DFT results

| Crystal | Space group | System | experiment | Method | Remark | Result |
|---|---|---|---|---|---|---|
| CrMn2Ni3P3 | Amm2 | -1% biaxial strain in the (010) plane | - | PET-OMat-S (machine-learned potential) | - | atomic volume 11.3 Å³ per atom |
| Na2MnVO4 | #12 | - | - | PBE+U | - | net magnetization 0.75 Bohr magnetons per atom |
| IrRuNiAl3 | #156 | - | - | MACE-MPA-0 (machine-learned potential) | - | lowest ω_opt(Γ) (< 0 if imaginary) 144.4 1/cm |
| Pb2RuSnO6 | #123 | - | - | DFT-PBEsol | - | DOS near EF (about ±0.2 eV) 0.357 states/eV per atom; DOS spin polarization near EF 10.76 %; largest on-site spin moment 0.789 μ_B |
| YScInN3 | #65 | - | - | DFT-r2SCAN | doubtful: it includes the strain energy of another functional's geometry | formation energy from the elements -1.33 eV atom⁻¹ |
| In2TeP | #74 | - | - | DFT-PBE | - | DOS near EF (about ±0.2 eV) 0.236 states/eV per atom |
| zirconium disulfide (ZrS2) | - | isolated sheet, strained -1.5% along both in-plane axes | - | DFT-PBE | - | calculated energy gap 0.98 eV |
| Mn2AuSi | P4/mmm | - | - | DFT-PBEsol | - | formation energy from the elements -0.10 eV atom⁻¹ |
| titanium dioxide (TiO2) | #62 | - | TiO2 (P42/mnm): volume = 10.39 Å³/atom (300 K, diffraction) | SevenNet-0 (machine-learned potential) | - | atomic volume 17.1 Å³ per atom |
| Co2AlO4 | #227 | - | - | DFT-PBE | - | density 4.938 g/cc; average nearest-neighbor distance 1.872 Å; lattice parameter a 8.251 Å; mean distance between the cobalt site and the 6 closest atoms 2.056 Å |
| wurtzite gallium phosphide | #186 | +1% strain applied along the [1-100] axis | GaP (P63mc): band gap = 2.19 eV (nanostructure, film, 10 K, photoluminescence excitation) | GW (G0W0@PBE) | - | calculated minimum direct band gap 2.045 eV |
| Cd4S3Se | #8 | at 6 gigapascals | - | DFT-PBE | - | d_max from Se to its first coordination shell 2.589 Å; volumetric strain -9.027 % |
| zinc-blende SnC | F-43m | - | - | DFT-r2SCAN | - | density 6.736 g/cc; average nearest-neighbor distance 2.187 Å; lattice parameter a 5.052 Å; mean distance between the tin site and the 4 closest atoms 2.187 Å |
| W3NbS4Te4 | #6 | - | - | r²SCAN+D3(BJ) | - | density 7.879 g/cc; average nearest-neighbor distance 2.536 Å; lattice parameter a 6.131 Å; lattice constant b 3.301 Å; lattice parameter c 13.36 Å; lattice angle β of the conventional cell 90.21 ° |
| barium aluminum niobate (Ba2AlNbO6) | #123 | - | - | r²SCAN+D3(BJ)-ATM | doubtful | me* 0.45 mₑ |
| SnCl4 | P2/c | - | - | vdW-DF-cx | - | atomic volume 26.9 Å³ per atom |
| zincblende indium phosphide | #216 | - | volume = 25.41 Å³/atom (diffraction) | rSCAN | - | atomic volume 25.6 Å³ per atom |
| epsilon-bismuth(III) oxide | - | (100) plane strained biaxially by +1% | unstrained Bi2O3 (β, tetragonal, P-421c): band gap = 2.58 eV | DFT-PBEsol | - | calculated minimum direct band gap 2.272 eV |
| KLiS2 | #194 | - | - | GW (G0W0@PBEsol) | - | calculated energy gap 3.17 eV |
| LiAlC | #194 | - | - | DFT-PBE | - | harmonic average of the effective mass of holes over crystal directions 0.607 mₑ; VRH shear modulus G 48.28 GPa; Young's modulus E in the Hill approximation 118.5 GPa; single-crystal elastic constant C11 262.9 GPa; single-crystal elastic constant C12 145.5 GPa |
| SnGe3 | P-3m1 | +4.5% biaxial strain in the (0001) plane, other dimensions held | - | PET-OMAD-S (machine-learned potential) | - | lowest ω_opt(Γ) (< 0 if imaginary) 35.21 1/cm |
| hexagonal close-packed niobium | - | - | - | ADP (force field) | doubtful: it relaxed to a cell whose proportions differ from the given one's by over 8%; without LO-TO splitting | highest-frequency Γ mode without LO–TO splitting 235 1/cm |
| HfNbS4 | - | sheet | - | DFT-PBE | - | lattice parameter a 3.494 Å; lattice constant b 6.090 Å; average nearest-neighbor distance 2.503 Å; vertical distance between the top and bottom atoms 3.018 Å; shortest Nb–neighbor distance in the first coordination shell 2.491 Å; d_max from Nb to its first coordination shell 2.501 Å |
| TiRuWN3 | #6 | - | - | MACE-MPA-0 (machine-learned potential) | - | formation energy from the elements -0.52 eV atom⁻¹ |